First-principles data

Crystal; Case; Theory; Static dielectric constant; lab value
argutite (germania); +1.8% shear deformation between [001] and [100]; PBEsol; 14.1; unstrained GeO2 (P42/mnm): static permittivity = 14.5 (single crystal, in the basal plane, infrared reflectance)